First-principles data

According to DFT-PBE, YCrO3 (space group Pnma) (-1.5% biaxial strain in the (001) plane) (remark: not the ground state) has a mean atomic volume of 11.0 A^3/atom.

At the rigid-ion Morse (force field) level, BaCaSn2O6 (space group P4/mmm) shows a mean atomic volume of 13.5 A^3/atom.

At the DFT-PBEsol level, Mg₇PbSe₆Te₂ (space group Amm2) (-1.2% uniaxial strain along [001]) shows a mean atomic volume of 29.2 A^3/atom.

At the DFT-PBEsol level, Hg2SSe (space group Cm) shows a mean atomic volume of 27.2 A^3/atom.

Measurements on HfO2 (Pbca) find a volume of 11.04 Å³/atom (diffraction). At the PET-OMat-S (machine-learned potential) level, hafnium(IV) oxide (space group Pbca) shows a mean atomic volume of 13.2 A^3/atom.

According to GFN1-xTB (tight binding), ordered AgCl₀.₅Br₀.₅ (space group R3̄m) has a mean atomic volume of 23.4 A^3/atom.

According to SevenNet-0 (machine-learned potential), PdCo intermetallic (space group P3̄m1) (-3% biaxial strain in the (0001) plane) (remark: not the ground state) has a mean atomic volume of 13.1 A^3/atom.

According to SevenNet-l3i5 (machine-learned potential), zirconium aluminum carbide (Zr₄Al₃C₆) (space group P6₃/mmc) (at 5 GPa) has a mean atomic volume of 12.2 A^3/atom.

According to DFT-PBEsol, calcium niobium tin oxide (Ca₂NbSnO₆) (space group Pmm2) has a mean atomic volume of 13.3 A^3/atom.

According to SevenNet-0 (machine-learned potential), molybdenum iron nickel phosphide (MoFeNi₂P₂) (space group Amm2) has a mean atomic volume of 11.8 A^3/atom.

According to SevenNet-l3i5 (machine-learned potential), Ge₂SnTiO₆ (space group P4/mmm) has a mean atomic volume of 12.4 A^3/atom.

Measurements on unstrained BN (P63/mmc) find a volume of 9.04 Å³/atom (diffraction). According to GFN1-xTB (tight binding), h-boron nitride (+1.5% biaxial strain in the (0001) plane) has a mean atomic volume of 9.4 A^3/atom.

According to DFT-PBEsol, ordered Hg₀.₂₅Zn₀.₇₅Ba₀.₅Ca₀.₅O₂ (space group P4/mmm) has a mean atomic volume of 15.0 A^3/atom.

According to rev-vdW-DF2, titanium tantalum vanadium nitride (Ti₃Ta₂VN₆) (space group Amm2) has a mean atomic volume of 9.7 A^3/atom.

According to GFN1-xTB (tight binding), TiPt₃S₆Se₂ (space group P3m1) (+2.4% biaxial strain in the (0001) plane) has a mean atomic volume of 17.5 A^3/atom.

At the PBE+U level, lead iron tantalum oxide (Pb₃FeTa₂O₉) (space group Cm) shows a mean atomic volume of 14.1 A^3/atom.

In the lab, unstrained SiO2 (P63/mmc) shows a volume of 15.23 Å³/atom (diffraction). At the DFT-PBEsol level, high tridymite (silicon(IV) oxide) (-1% uniaxial strain along [1-100]) shows a mean atomic volume of 17.0 A^3/atom.

In the lab, La2O3 (Ia-3) shows a volume of 18.62 Å³/atom (diffraction). At the DFT (r2SCAN) level, hexagonal lanthanum sesquioxide (space group P3̄m1) shows a mean atomic volume of 16.4 A^3/atom.

As measured, unstrained BaTiO3 (P4mm) has a volume of 12.85 Å³/atom (diffraction). At the PBEsol+U level, tetragonal barium metatitanate (space group P4mm) (-0.5% biaxial strain in the (001) plane) shows a mean atomic volume of 12.7 A^3/atom.

At the DFT-PBE level, TaVCSi (space group R3m) (at 5 GPa) shows a mean atomic volume of 12.6 A^3/atom.

According to AM05, NbZrCN (space group P4/mmm) has a mean atomic volume of 11.4 A^3/atom.

According to rigid-ion Morse (force field), ordered Ge₀.₇₅Sn₀.₂₅O₂ (space group Immm) has a mean atomic volume of 10.0 A^3/atom.

Measurements on SnO2 (P42/mnm) find a volume of 11.92 Å³/atom (diffraction). At the DFT-PBEsol level, tin(IV) oxide (space group Fd3̄m) shows a mean atomic volume of 28.8 A^3/atom.

In the lab, unstrained VOF3 (P21/c) shows a volume of 13.02 Å³/atom (183 K, diffraction). At the PET-OMat-S+D3(BJ) (machine-learned potential) level, vanadium trifluoride oxide (space group Pnc2) (+0.75% biaxial strain in the (100) plane) shows a mean atomic volume of 13.9 A^3/atom.